Calculated properties

compound & symmetry & expt. & method & result \\
\hline
Sr3GeO5 & P4/ncc & - & HSE06 & volume 16 Å³ per atom \\
rhombohedral ReIrO$_{6}$ & R$\bar{3}$ & - & r2SCAN & volume 12 Å³ per atom \\
tetragonal Fe$_{2}$Sr$_{2}$O$_{5}$ & I4/mmm & Fe2Sr2O5 (Ima2): formation enthalpy -509.6 kcal/mol, or -2.455 eV/atom (298 K) & r²SCAN+U & energy of formation -1.6 eV per atom \\
NiAs-type CrTe & - & saturation moment per atom 1.25 μB (0 K) & r²SCAN+rVV10 & net moment 2.0 μB per atom \\
hexagonal IrB & P6$_{3}$/mmc & - & r2SCAN & shear modulus 135 GPa; Young's modulus 357 GPa \\
monoclinic Sc$_{2}$YCeO$_{6}$ & P2$_{1}$/m & - & r²SCAN+U & volume 13 Å³ per atom \\
lepidocrocite (FeO2H) & Cmcm & formation enthalpy -549.6 kJ/mol (powder, 298.15 K, acid-solution calorimetry) & r²SCAN+U & energy of formation -1.4 eV per atom \\
orthorhombic Pd$_{2}$V & Immm & - & PBE & bulk modulus 194 GPa \\
trigonal AlSiTe$_{3}$ & P$\bar{3}$1m & - & HSEsol & energy of formation -0.4 eV per atom \\
monoclinic FeLiO$_{2}$ & P2$_{1}$ & - & r²SCAN+U & volume 11 Å³ per atom \\
vacancy-ordered double perovskite Rb2SnBr6 & Fm-3m & - & r²SCAN+rVV10 & volume 33 Å³ per atom \\
NiInCl3 & Pm-3m & - & r²SCAN+U+rVV10 & largest atomic moment 1.63 μB; magnetisation 0.00 T; lead of parallel spins over the best other order -146 meV per magnetic atom \\